DFT results

Task: estimate the DFT (LDA) result for B3N2As (I-4m2) (-3.6% uniaxial strain along [001]).
Answer: calculated Eg (direct) 1.085 eV

Task: estimate the DD-RSH-CAM result for SrNbNO2 (P4mm).
Answer: calculated Eg (direct) 4.348 eV
Experimentally, SrNbNO2 (alloy, I4/mcm) has a band gap of 1.9 eV (optical absorption edge).

Q: What does B1WC give for Cs₂KCo₃Se₆ (#12) (under biaxial strain of -1.2% in the (100) plane)?
A: The calculated Eg (direct) is 1.744 eV.

Task: estimate the hybrid DFT (HSE06) result for In₄Al₃N₇ (#160).
Answer: calculated Eg (direct) 1.498 eV

Q: What does DFT (r2SCAN) give for BeCd₃S₂Te₂ (#8)?
A: The calculated Eg (direct) is 1.245 eV.

Q: What does evGW0@r²SCAN give for strontium pyroantimonate weberite?
A: The calculated Eg (direct) is 4.420 eV.

Task: estimate the HSE06+D3(BJ) result for boron monoselenide (#166) ((0001) biaxial strain, ε∥ = +2%, ε⊥ = 0).
Answer: calculated Eg (direct) 3.717 eV

Task: estimate the HISS+SOC result for TiZrSnSe₆ (#146).
Answer: calculated Eg (direct) 1.229 eV

Task: estimate the HISS result for ordered Sn₀.₁₂₅Ge₀.₆₂₅Si₀.₂₅ (#25).
Answer: calculated Eg (direct) 1.167 eV

Task: estimate the MS1 result for NaGaGeO₄ (#82).
Answer: calculated Eg (direct) 3.978 eV

Task: estimate the hybrid DFT (HSE06) result for CsRb2ReO4 (I-4) (+1.6% biaxial strain in the (001) plane).
Answer: calculated Eg (direct) 3.384 eV, E(ε) − E(0) 1.573 meV per atom and average in-plane stress (σxx + σyy)/2 (tensile > 0) 0.690 GPa

Q: What does hybrid DFT (HSE06) give for Li2CdSiSe2STe (Cm) (+1.6% biaxial strain in the (001) plane)?
A: The calculated Eg (direct) is 2.616 eV.